1. hexagonal AsCuSr (#194): r²SCAN+rVV10 volume 22.0 Å3/atom
2. Ca2HgTeO6 (P-1): r²SCAN volume 13.6 Å3/atom
3. LiSc2NbO6 (Pmn21): r²SCAN volume 11.6 Å3/atom
4. cubic BiK6Sb (#225): r²SCAN volume 40.8 Å3/atom
5. orthoferrite FeO3Yb: r²SCAN+U volume 11.0 Å3/atom [measured: volume 11.01 Å³/atom (diffraction)]
6. LuBiWO6 (P-1): HSE06 volume 13.3 Å3/atom
7. orthorhombic La2Sn3Sr3 (#63): r²SCAN volume 37.1 Å3/atom
8. orthorhombic LiMnTe2 (#33): r²SCAN volume 30.3 Å3/atom
9. monoclinic F6O2RuV (#7): r²SCAN+U volume 12.8 Å3/atom
10. tetragonal RbOH·2H2O (#107): r²SCAN+rVV10 volume 9.4 Å3/atom
11. tetragonal H2O (#141): r²SCAN+rVV10 volume 6.1 Å3/atom [measured: volume 6.20 Å³/atom (diffraction)]
12. CaAl2Si2-type As2BaCd2: r²SCAN+rVV10 volume 27.2 Å3/atom
13. monoclinic Ba2O4V (#14): r²SCAN+U volume 17.3 Å3/atom
14. tetragonal Al5Mn3 (#139): r²SCAN volume 14.1 Å3/atom
15. GdRe4GeSi (Amm2): r²SCAN volume 17.0 Å3/atom
16. Rh3IrAl4 (P4/mmm): r²SCAN volume 13.2 Å3/atom
17. rhombohedral Al3Fe5W2 (#166): r²SCAN volume 12.8 Å3/atom
18. Mn4Rh3Te4 (I-42m): r²SCAN+rVV10 volume 20.1 Å3/atom
19. tetragonal B4C3Ni4Y3 (#139): GGA-PBE volume 11.6 Å3/atom [measured: volume 11.59 Å³/atom (diffraction)]
20. B2 AlPt (#221): r²SCAN volume 14.4 Å3/atom
21. tetragonal GdPt2 (#141): r²SCAN volume 21.4 Å3/atom [measured: GdPt2 (Fd-3m): volume 18.54 Å³/atom (diffraction)]
22. monoclinic AlCaNi2O6 (#5): r²SCAN+rVV10 volume 11.2 Å3/atom
23. LiSr2AlSn2 (Pmc21): GGA-PBE volume 27.9 Å3/atom
24. triclinic F7Fe2Mg (#1): r²SCAN+U volume 11.7 Å3/atom